Calculated properties

DFT (PBEsol) gives a neutral H interstitial in Al2NP in R3m (28-atom cell) a largest displacement magnitude among host-lattice atoms of 0.935 Å.
DFT-LDA predicts that AuTlSe2(100) in #119 (3.7-Å-thick slab) has a density of electronic states g(E) within roughly 0.2 eV on either side of the Fermi level of 1.141 states/eV per atom.
DFT-LDA gives the point defect Al_Ga (q = 0) in Ag2AlGaS4 in #82 (32-atom cell, chemical potentials of the pure elements) (remark: doubtful: it includes the strain energy of another functional's geometry) a ΔEf of -1.02 eV.
DFT (PBE) gives the point defect Ga_Al in Co2AlSi2 in #164 (site fraction 1/6) a substitution energy of 0.61 eV.
r²SCAN+rVV10 gives Ta6SnPb in #200 a ΔEf of 0.05 eV atom⁻¹.
DFT-LDA gives SnPb3Si4C5Ge3 in #6 a calculated band gap of 0.00 eV.
MACE-MPA-0 (machine-learned potential) predicts that Co2AgCu in #99 has a lowest zone-centre optic mode frequency (negative when imaginary) of 91.04 cm⁻¹.
DFT (PBEsol) predicts that NaLiCO3 (lithium sodium carbonate) in #12 has a volume per atom of 10.8 Å³ per atom. Measurements on NaLiCO3 (P1) find a volume of 10.78 Å³/atom (295 K, diffraction).
r2SCAN meta-GGA gives GeSnO4(010) in #65 (6.6-Å-thick slab) a calculated direct gap Eg,dir of 1.928 eV.
revPBE+D3 predicts that a freestanding sheet of Sn2S3Se in #31 (2 monolayers) (remark: doubtful) has an EA of 5.00 eV.
PBEsol+D3(BJ) gives Ca4Bi2O in I4/mmm a hole effective mass (harmonic mean over directions) of 0.167 m₀.
MACE-MPA-0 (machine-learned potential) predicts that Ba2TiNbS6 in #164 has a highest zone-center phonon frequency of the computed cell of 356.3 cm⁻¹.
SevenNet-0 (machine-learned potential) predicts that Li2F(11-20) in #164 (5.8-Å-thick slab) has a γ_surf of 0.32 J/m².
PET-OMAD-S (machine-learned potential) gives InGa2P3(10-10) in #186 (3.4-Å-thick slab) a γ_surf of 0.56 J/m².
DFT (PBEsol) gives F substituting for O (site 1 of 10) in Ta3VO10 in Pm (5% F) a unit-cell edge length a of 3.845 Å, a b of 3.854 Å, a cell parameter along the c axis of 12.69 Å, an average distance from the dopant site to its 2 nearest neighbors of 2.064 Å and a change in average atomic volume of 0.811 %.
rev-vdW-DF2 predicts that the point defect Ta_Hf in WHfSTe3 in #156 (site fraction 1/4) has a unit-cell edge length a of 3.575 Å, an average distance from the dopant site to its 3 nearest neighbors of 2.515 Å and a change in average atomic volume of -1.449 %.
WC gives a (10-10) thin film of CrFe2 (~10 Å slab cut parallel to {211} of the cubic parent structure, with Ru occupying the outermost Fe sites) (remark: doubtful) a work function φ of 4.80 eV.
RPBE predicts that the point defect V_Bi (q = 0) in Li2NbBiO6 in #146 (supercell size: 40 atoms) has a total spin magnetic moment of the cell of 5 μ_B and a highest spin magnetic moment among all atomic sites of 0.498 μ_B.
rev-vdW-DF2 predicts that a sheet of WMoSe4 in C2/m (1 layer) has an EA of 3.93 eV.
rSCAN predicts that a (110) thin film of AlAs (aluminum arsenide) (about 10 Å thick, with antimony in place of the outermost arsenic) has an E_vac − E_VBM of 5.02 eV.
PW91 gives cadmium thiogallate (CdGa2S4) (remark: doubtful: it includes the strain energy of another functional's geometry) a ΔEf of -0.69 eV atom⁻¹.
DFT-LDA gives a (11-20) film of ZrB2 (about 9 Å thick, with Nb for the outermost Zr) a density of electronic states g(E) within roughly 0.2 eV on either side of the Fermi level of 0.308 states/eV per atom.
r2SCAN meta-GGA predicts that the (110) surface of 3C-SiC in F-43m (7.7 Å film, hydrogen-capped) has a calculated direct gap Eg,dir of 2.587 eV. Measurements on bulk SiC (3C, F-43m) find a smallest direct gap of 6.0 eV (298 K).
DFT (PBE) predicts that Na4OBr2(001) in #139 (7.3-Å-thick slab) has an EA of 2.04 eV.